Calculated properties

formula & space group & system & method & remark & result & experiment \\
\hline
Pb3SiGe2Cl18 & R32 & - & DFT (LDA) & doubtful: it includes the strain energy of another functional's geometry & enthalpy of mixing ΔH$_{mix}$ from the P312 end members PbGeCl$_6$ and PbSiCl$_6$ 0.020 meV per atom & - \\
Ag$_2$ZnSiSO$_3$ & Pc, #7 & - & MACE-MPA-0+D3(BJ) (machine-learned potential) & - & volume per atom 14.5 Å3/atom & - \\
MgMnS$_2$ & Cm, #8 & - & SevenNet-0 (machine-learned potential) & not the ground state & volume per atom 17.8 Å3/atom & - \\
InS & Pnnm & (010) surface, 21.4 Å film & PBE+D3 & doubtful: it includes the strain energy of another functional's geometry & E$_{surf}$ 0.94 J/m² & - \\
L12 ScPt$_3$ & - & substitutional Y impurity at the Sc site ($\mathrm{Y_{Sc}}$), 1 in 8 & DFT-PBE & - & lattice parameter along the a axis 4.016 Å; mean dopant–neighbour distance over the 12 closest atoms 2.884 Å; relative change in mean atomic volume 1.158 % & - \\
ordered Mo$_{0.75}$W$_{0.25}$GeSi & I4mm, #107 & - & AM05 & doubtful: it includes the strain energy of another functional's geometry & enthalpy of mixing ΔH$_{mix}$ from the I4mm end members WGeSi and MoGeSi -1.092 meV per atom & - \\
ordered Sn$_{0.5}$Si$_{0.5}$S$_{0.5}$Te$_{0.25}$Se$_{1.25}$ & - & nanosheet & DFT-PBEsol & - & average nearest-neighbour interatomic distance 2.458 Å; vertical distance between the top and bottom atoms 3.246 Å; lattice parameter along the a axis 7.105 Å; lattice constant b 12.82 Å; average distance from Se to its 3 nearest neighbors 2.580 Å; average distance from Te to its 3 nearest neighbors 2.811 Å & - \\
ordered Sc$_{0.5}$In$_{0.25}$Al$_{0.25}$N & R$\bar{3}$m, #166 & (11$\bar{2}$0) surface plane, 6.3 Å film & DFT-r2SCAN & - & E$_{surf}$ 2.24 J/m² & - \\
SnS & Pnma & (010) surface, 6.0 Å film & WC & - & ionisation energy 4.87 eV & SnS (Pnma): ionisation energy = 4.71 eV (single crystal, 300 K, XPS) \\
TiAl & C2/m, #12 & (010) surface plane, 13.2 Å film & DFT-r2SCAN & - & N(E) within ~0.2 eV of E$_F$ 0.647 states/eV per atom & - \\
FeSi-type PtAl & - & neutral Pt vacancy ($\mathrm{V_{Pt}}$), 32-atom cell & DFT-r2SCAN & - & mean radial shift ⟨Δr⟩ of the defect's first neighbours (negative if inward) -0.034 Å; maximum change in position of a host atom 0.095 Å & - \\
Sr6AlGaN6 & P-6 & neutral N vacancy (next to 1 Ga), 28-atom cell, from the pure elements & SevenNet-0+D3(BJ) (machine-learned potential) & - & formation enthalpy 1.16 eV & - \\
Al4AsP3 & P-43m & - & DFT-r2SCAN & - & orientationally averaged effective hole mass (harmonic average) 0.341 m₀; Hill-averaged shear modulus G$_H$ 50.35 GPa; Hill Young's modulus E$_H$ 126.7 GPa; maximum phonon frequency at Γ (simulation cell) 428.8 cm⁻¹; enthalpy of mixing ΔH$_{mix}$ from the F$\bar{4}$3m end members AlAs and AlP 5.419 meV per atom; Hill-averaged Poisson ratio 0.258 & - \\
HgZn$_5$S$_3$Se$_3$ & P3m1, #156 & substitutional As impurity at the S site ($\mathrm{As_{S}}$) (next to 3 Hg and 1 Zn), 1 in 9 & DFT-PBE & - & substitution energy 1.48 eV & - \\
CoNiPd2 & Pmm2 & - & EAM (force field) & - & B$_0$ 171 GPa & - \\
ZrMo$_3$Te$_8$ & Pm, #6 & - & optB88-vdW & - & N(E) within ~0.4 eV of E$_F$ 0.541 states/eV per atom & - \\
CoCu & C2/m, #12 & (100) surface plane, 16.5 Å film & DFT-PBE & - & N(E) within ~0.2 eV of E$_F$ 0.913 states/eV per atom; spin polarization around the Fermi energy -63.60 %; highest spin magnetic moment among all atomic sites 1.684 μB & - \\
ZnLa2TiO6 & R-3 & - & DFT-HSE06 & - & theoretical max. energy gap near E$_F$ 4.832 eV; theoretical energy gap between occupied and unoccupied states 4.832 eV & ZnLa2TiO6 (P21/c): band gap = 3.9 eV (powder, diffuse reflectance) \\
TaSiC$_2$ & P6$_3$mc, #186 & (10$\bar{1}$0) surface plane, 11.1 Å film & DFT-PBEsol & - & E$_{surf}$ 1.78 J/m² & - \\
WMoC & I$\bar{4}$m2, #119 & neutral W vacancy ($\mathrm{V_{W}}$), 30-atom cell & DFT-PBE & - & N(E) within ~0.4 eV of E$_F$ 0.499 states/eV per atom & - \\
InI & - & slab cut parallel to the (001) plane, about 12 Å thick & DFT-PBE & - & ionisation energy 5.07 eV & - \\
β-Si$_3$N$_4$ & P6$_3$/m, #176 & (0001) surface plane, 5.8 Å film & DFT (LDA) & doubtful: it includes the strain energy of another functional's geometry & E$_{surf}$ 3.00 J/m² & Si3N4 (phase not stated): mean surface energy = 1.8 J/m² (clean powder surface) \\
CoPtSi$_4$ & R$\bar{3}$m, #166 & substitutional Al impurity at the Co site ($\mathrm{Al_{Co}}$), 1 in 4 & optB88-vdW & doubtful: it includes the strain energy of another functional's geometry & substitution energy 2.95 eV & - \\
ZrSnHf$_2$Si$_4$O$_{16}$ & Immm, #71 & neutral Si vacancy ($\mathrm{V_{Si}}$) (site 2 of 2), 24-atom cell & DFT-PBE & - & total magnetization of the cell 3.995 μB; highest spin magnetic moment among all atomic sites 0.840 μB & - \\